Computed values

1. cubic perovskite barium zirconate, starting from the Amm2 structure: rigid-ion Morse (force field) bulk modulus B0 180 GPa
2. Sc2InGaO6 (space group R3), +0.5% biaxial strain in the (0001) plane: HSE06 calculated min. direct gap 4.601 eV
3. CdZn5S6 (space group P3m1): PBE calculated bandgap 1.86 eV
4. Cs3BrI2 (space group I4/mmm): SevenNet-l3i5 (machine-learned potential) (remark: without LO-TO splitting) top zone-centre optical mode 67 cm-1
5. Ga3AsSb2 (space group I-4m2, tetragonal), using the In3AsSb2 cell parameters: r²SCAN mean distance to the closest neighbouring atom 2.759 angstrom, avg. NN distance at the Ga site (4 neighbors) 2.777 angstrom
6. MoVSe4 (space group P-6m2): r²SCAN (remark: doubtful: it includes the strain energy of another functional's geometry) E_form -0.77 eV atom⁻¹
7. Li3AsO4 (space group Pmn21), +1.5% biaxial strain in the (001) plane: PBE calculated bandgap 4.10 eV
8. MgCu2Zn2O5 (space group R3m): MACE-MPA-0 (machine-learned potential) volume per atom 12.2 Å3/atom
9. GaAlNP (space group Pmm2, orthorhombic), (001)-plane biaxial strain: -1%: r2SCAN+D3(BJ) volume per atom 14.8 Å3/atom
10. indium monoselenide (space group R3m, rhombohedral), (0001)-plane biaxial strain: +1.5%: PBE+D3 volume per atom 30.5 Å3/atom
11. BiSbTe3 (space group R3m, rhombohedral), uniaxial strain ε = +0.75% along [1-100]: PBE+D3(BJ) energy relative to the unstrained structure 0.282 meV per atom, axial stress under uniaxial loading (tensile positive) 0.370 GPa
12. K3Mn2FeO6 (space group P-1): r²SCAN magnetic moment per atom 0.00 Bohr magnetons per atom
13. IrNi3Si8 (space group Cmmm, orthorhombic): GFN1-xTB (tight binding) volume per atom 15.4 Å3/atom
14. cubic strontium fluoride (space group Fm-3m, cubic), (110)-plane biaxial strain: +2%: GW (G0W0@PBE) calculated bandgap 10.03 eV
15. ordered In0.5Ga1.5O3 (space group Cm, monoclinic), (010)-plane biaxial strain: +4.5%: GFN1-xTB (tight binding) volume per atom 12.7 Å3/atom
16. PbTaAsO6 (space group P312): r²SCAN elastic stiffness constant C13 67.18 GPa, elastic stiffness constant C33 120.8 GPa, elastic stiffness constant C44 44.21 GPa, Poisson's ratio (Hill) 0.317, polycrystalline longitudinal sound velocity 4.937 km/s, transverse acoustic velocity vT in polycrystalline form 2.558 km/s
17. TiSi3O8 (space group C2/m): rigid-ion Morse (force field) volume per atom 8.9 Å3/atom
18. Ni2AgIn (space group P-6m2), -1.5% biaxial strain in the (0001) plane: MACE-MPA-0 (machine-learned potential) energy relative to the unstrained structure 3.493 meV per atom, half-trace of the in-plane stress tensor (compression negative) -2.318 GPa
19. PbZrO2Se (space group P4/mmm, tetragonal), P = 2.5 GPa: GLLB-SC electron effective mass m* 0.16 m_e
20. ordered MoS0.5SeTe0.5 (space group Cm, monoclinic): MACE-MPA-0+D3(BJ) (machine-learned potential) volume per atom 20.6 Å3/atom
21. TiMoS2Se2 (space group Pm, monoclinic), using the WMoS2Se2 cell parameters: PBE+D3(BJ) mean distance to the closest neighbouring atom 2.442 angstrom, avg. NN distance at the Ti site (6 neighbors) 2.490 angstrom
22. TaW (space group Cmmm, orthorhombic): rev-vdW-DF2 electronic DOS in a window of about ±0.2 eV centered on the Fermi energy 0.731 states/eV per atom, average vF 6.479 10⁵ m/s, shear modulus (VRH average) 80.97 GPa, modulus of elasticity (Hill average) 219.3 GPa, Poisson's ratio (Hill) 0.354, polycrystalline longitudinal sound velocity 4.453 km/s
23. CdHgZnSe3 (space group Imm2, orthorhombic): PBEsol E_form -0.46 eV atom⁻¹
24. InGa2P3 (space group C222, orthorhombic): PBE+rVV10L (remark: doubtful: it includes the strain energy of another functional's geometry) E_form -0.32 eV atom⁻¹
25. ferroelectric LiNbO3 (space group R3c), +1.5% biaxial strain in the (11-20) plane: PBEsol volume per atom 10.7 Å3/atom; vs experimental value: unstrained LiNbO3 (R3c): volume 10.62 Å³/atom (293 K, diffraction)
26. Mn2PdZn (space group P4/mmm, tetragonal), using the Mn2AuZn cell parameters: RPBE magnetic moment per atom 2.01 Bohr magnetons per atom
27. AlBN2 (space group P3m1, trigonal): PBE+D3(BJ) volume per atom 11.0 Å3/atom
28. GaAlN2 (space group P3m1), P3m1 order with 25% unlike pairs: SevenNet-0+D3(BJ) (machine-learned potential) volume per atom 10.9 Å3/atom
29. 2H-tungsten diselenide (space group P63/mmc, hexagonal), +2% biaxial (0001) strain at constant perpendicular cell length: GFN1-xTB (tight binding) calculated min. direct gap 1.699 eV; vs experimental value: unstrained WSe2 (2H, P63/mmc): smallest direct gap 1.73 eV
30. NbWS2Se2 (space group P3m1), +3% biaxial strain in the (0001) plane, other dimensions held: PBE+D3(BJ) mean distance to the closest neighbouring atom 2.500 angstrom, shortest center-to-vertex distance in the Nb coordination polyhedron 2.465 angstrom, maximum distance from Nb to its first-shell neighbors 2.604 angstrom
31. GaSc5N6 (space group P-6m2): GW (G0W0@PBEsol) calculated bandgap 2.23 eV
32. NiPdSi2 (space group P21/m): MACE-MPA-0 (machine-learned potential) (remark: without LO-TO splitting) top zone-centre optical mode 352 cm-1